Simulation summary

1. KNaF2 (P4/nmm, no. 129): r2SCAN0 magnetic moment per atom 0.00 μ_B/atom
2. CoIBr (Pna21): DFT (r2SCAN) volume per atom 34.3 Å3/atom
3. NpRh3 (Pm-3m, no. 221): DFT (PBE) volume per atom 16.2 Å3/atom [experimental value: volume = 16.41 Å³/atom (diffraction)]
4. LiMnNiSi (F-43m): DFT (r2SCAN) max. atomic moment 3.64 Bohr magnetons, volume magnetization μ0M 1.00 T, magnitude of the spin polarisation P at the Fermi energy 100 %, FM stabilisation energy against the most favourable competing order 245.1 meV per magnetic atom
5. Rb2ScCrF6 (Fm-3m, no. 225): r2SCAN+U (remark: the magnetic order is undecided) max. atomic moment 4.02 Bohr magnetons, volume magnetization μ0M 0.35 T, FM stabilisation energy against the most favourable competing order 0.0 meV per magnetic atom
6. AgBiSBr2 (Cmcm): r2SCAN+rVV10 volume per atom 25.8 Å3/atom
7. ZnMo3S4 (P1, no. 1): DFT (r2SCAN) bulk modulus B 88 GPa
8. Hf4CoP (P321, no. 150): DFT (r2SCAN) magnetic moment per atom 0.00 μ_B/atom
9. orthorhombic silver indium sulfide: DFT (PBE) density 4.71 g/cm^3, energy above the convex hull of competing phases 2 meV atom⁻¹, crystal binding energy relative to isolated atoms 3.18 eV atom⁻¹ [experimental value: AgInS2 (chalcopyrite, I-42d): density = 4.97 g/cm³]
10. MnCr2WO8 (Imm2, no. 44): r2SCAN+U formation enthalpy -2.17 eV atom⁻¹
11. cesium strontium chloride (CsSrCl3) (Imma, no. 74): DFT (PBE) magnetic moment per atom 0.00 μ_B/atom
12. La2Au2ZnGe (Pmmn, no. 59), treated as non-magnetic: DFT (r2SCAN) formation enthalpy -0.85 eV atom⁻¹
13. Ba2CoH5 (I4mm, no. 107): hybrid DFT (HSE06) computed bandgap 0.34 eV
14. BaNiOF2 (P4/mmm): r2SCAN+U max. atomic moment 1.69 Bohr magnetons, volume magnetization μ0M 0.00 T, FM stabilisation energy against the most favourable competing order -92 meV per magnetic atom
15. α-CsCl (Pm-3m): DFT (r2SCAN) magnetic moment per atom 0.00 μ_B/atom
16. rubidium germanium chloride (RbGeCl3) (Ama2, no. 40): HSEsol computed smallest direct band-gap energy Eg,dir 4.57 eV, density 2.83 g/cm^3, energy above the convex hull of competing phases 6 meV atom⁻¹ [experimental value: RbGeCl3 (P21/m): optical gap = 3.9 eV (powder, UV-visible absorption edge)]